{"compound": "vanadium tantalum niobium carbide (V2TaNbC4)", "space_group": "P2/m", "method": "GGA-PBEsol", "lowest optical phonon at the zone centre (negative if imaginary) [cm⁻¹]": 39.91}
{"compound": "GeSnTeSe", "space_group": "Cm", "method": "DFT-LDA", "remark": "doubtful: the gap is so narrow that the bands may be inverted", "mean electron effective mass [m_e]": 0.16}
{"compound": "Pt7Ga", "space_group": "Fm-3m", "system": "on the lattice of Rh7Ga", "method": "HSE06 hybrid DFT", "remark": "doubtful", "density of states within about 0.2 eV of the Fermi level [states/eV per atom]": 0.819}
{"compound": "ordered Zr0.5Ti0.5Se2", "space_group": "P-1", "method": "GFN1-xTB (tight binding)", "volume [Å³/atom]": 20.5, "experiment": "Zr0.5Ti0.5Se2 (P2/m): volume = 23.13 Å³/atom (diffraction)"}